{"compound": "CoAl2O4", "space_group": "Fd-3m", "method": "r2SCAN+U+rVV10, with HSE06's ε∞", "static εr": 8.6, "expt.": "static permittivity = 9.34 (polycrystal, microwave dielectric measurement)"}
{"compound": "AlScSrO₄", "space_group": "Pnma, #62", "method": "HSE06", "static εr": 17.1}
{"compound": "magnesium hafnate (MgHfO₃)", "space_group": "R3c, #161", "method": "HSE06", "static εr": 16.0}
{"compound": "tricalcium tungstate (Ca₃WO₆)", "space_group": "R3, #146", "method": "r2SCAN+U", "static εr": 15.2, "expt.": "Ca3WO6 (P21/c): static permittivity = 15.3 (polycrystal, microwave dielectric measurement)"}
{"compound": "strontium metatantalate (SrTa₂O₆)", "space_group": "Pbcn, #60", "method": "HSE06", "static εr": 14.8, "expt.": "SrTa2O6 (phase not stated): static permittivity = 110"}
{"compound": "orthorhombic calcium metatantalate", "method": "HSE06", "static εr": 40.6, "expt.": "CaTa2O6 (phase not stated): static permittivity = 21.2 (microwave dielectric ceramic)"}
{"compound": "monoclinic lanthanum tantalate", "method": "r2SCAN", "static εr": 62.8, "expt.": "static permittivity = 21.2 (monoclinic P21/c, ceramic, 300 K, infrared reflectivity fit)"}
{"compound": "Pb3Zr2TiO9", "space_group": "P3m1", "method": "r2SCAN", "static εr": 118.0}
{"compound": "M-fergusonite dysprosium tantalate", "method": "r2SCAN", "static εr": 18.7, "expt.": "DyTaO4 (M'-type fergusonite, P2/a, P2/c): static permittivity = 19.9 (ceramic, 300 K, infrared reflectivity fit)"}
{"compound": "Ba2SrIrO6", "space_group": "C2/m", "method": "r2SCAN, with HSE06's ε∞", "static εr": 19.6}
{"compound": "SnCd₄Mg₁₀Te₁₆", "space_group": "Imm2, #44", "method": "r2SCAN+rVV10", "static εr": 8.7}
{"compound": "double perovskite calcium magnesium tungstate", "method": "HSE06", "static εr": 20.3, "expt.": "static permittivity = 18.37 (polycrystal, microwave dielectric measurement)"}
{"compound": "Cs4BaCaH8", "space_group": "Cmmm", "method": "r2SCAN", "static εr": 11.7}
{"compound": "TaHfLuO₆", "space_group": "P2₁/c, #14", "method": "HSE06", "static εr": 19.6}
{"compound": "double perovskite TaGaCa₂O₆", "method": "HSE06", "static εr": 25.1, "expt.": "TaGaCa2O6 (complex perovskite): static permittivity = 25 (at microwave frequency)"}
{"compound": "Gd₂O₆S", "space_group": "C2/c, #15", "method": "r2SCAN, with HSE06's ε∞", "static εr": 13.4}
{"compound": "Tm2Hf2O7", "space_group": "Ama2", "method": "r2SCAN", "static εr": 23.1}
{"compound": "SrIn2P2", "space_group": "P63/mmc", "method": "r2SCAN+rVV10", "static εr": 15.7}
{"compound": "TiGa₄InSc₃ZnO₁₅", "space_group": "P2₁, #4", "method": "r2SCAN", "static εr": 17.1}
{"compound": "TaPaBaO₆", "space_group": "Pna2₁, #33", "method": "r2SCAN", "static εr": 24.9}
{"compound": "WLa₂O₆", "space_group": "P2₁2₁2₁, #19", "method": "r2SCAN", "static εr": 23.1}
{"compound": "Th₇CeO₁₆", "space_group": "R-3m, #166", "method": "r2SCAN", "static εr": 21.9}
{"compound": "TaErCa₂O₆", "space_group": "R3, #146", "method": "r2SCAN", "static εr": 18.2, "expt.": "Ca(Er0.5Ta0.5)O3 (alloy, perovskite, P21/c): static permittivity = 26 (ceramic, microwave frequency)"}
{"compound": "magnesium orthogermanate (Mg₂GeO₄)", "space_group": "P4₁22, #91", "method": "HSE06", "static εr": 8.3}